Simulation summary

rock-salt calcium sulfide(0 0 1) surface (space group Fm-3m), film thickness 11.3 Å by PBE → computed bandgap energy 2.4 eV; vs observed: bulk CaS (Fm-3m): band gap 4.41 eV
InScY$_{2}$N$_{4}$ (space group C2/m) by PBE0 → computed largest energy gap near the Fermi level 2.658 eV, computed energy separation between the highest filled and lowest empty states 2.658 eV
WMoTe4 (space group Pmn21), sheet, 1 layer by r2SCAN+rVV10 → average DOS within approximately ±0.2 eV of the Fermi level 0.135 states/eV per atom
β-mercury sulfide by PET-OMat-S (machine-learned potential) → bulk modulus 47 GPa; vs observed: HgS (phase not stated): bulk modulus 68.6 GPa
InGaAl4N6 (space group Cm) by PBE (remark: doubtful: it includes the strain energy of another functional's geometry) → energy of mixing ΔE$_{mix}$ (reference states: GaAl$_{2}$N$_{3}$ and InAl$_{2}$N$_{3}$, both in space group Cm) 14.57 meV atom⁻¹
LiSc2Ga2 (space group P4/mbm) by PBE → formation enthalpy -0.5 eV/atom
Sn$_{3}$Ge$_{3}$Se$_{3}$TeS$_{2}$ (space group Amm2) by r2SCAN (remark: doubtful: it includes the strain energy of another functional's geometry) → formation enthalpy -0.2 eV/atom
AlGaB$_{3}$N$_{5}$ (space group R3m), $\mathrm{O_{N}}$ (site 3 of 5), dopant: O, 5% by PBEsol → total spin magnetic moment of the cell 0.997 μB
AlIn$_{2}$As$_{2}$Sb(0 1 0) surface (space group Imm2), film thickness 8.6 Å by r2SCAN → ionization potential (IP) 4.9 eV
MnLi$_{2}$N$_{2}$ (space group P-3m1), $\mathrm{V_{Mn}}^{0}$, 45-atom host supercell by r2SCAN → total spin magnetic moment of the cell 20 μB, largest local magnetic moment (spin contribution) 2.657 μB
hafnon (hafnium silicate), (1 1 0) facet, film thickness 4.7 Å by PBEsol → electron affinity (EA) 4.0 eV
hexagonal tantalum disilicide by PBE → mean atomic volume 15 Å^3/atom; vs observed: volume 14.47 Å³/atom (diffraction)
CoNi2Al3 (space group Cmmm), (100) surface, 6.1 Å film by MEAM (force field) → surface energy 1.6 J/m²
ordered Sn$_{0.2}$Si$_{0.8}$C (space group Cm), $\mathrm{V_{C}}^{0}$ (site 3 of 5), 30-atom host supercell by PBEsol (remark: doubtful: the moment doesn't fit the electron count, so bands are partly filled on this k-mesh) → total spin magnetic moment of the cell 1.079 μB, largest local magnetic moment (spin contribution) 0.075 μB
In$_{3}$Se$_{2}$S (space group Cm), atomically thin sheet, 1-layer slab by PBE+D3(BJ) (remark: doubtful) → electron affinity (EA) 4.3 eV
ordered Sn$_{0.5}$Si$_{0.5}$O$_{2}$(0 1 0) surface (space group Cmmm), film thickness 12.9 Å by SevenNet-l3i5 (machine-learned potential) → surface energy 1.1 J/m²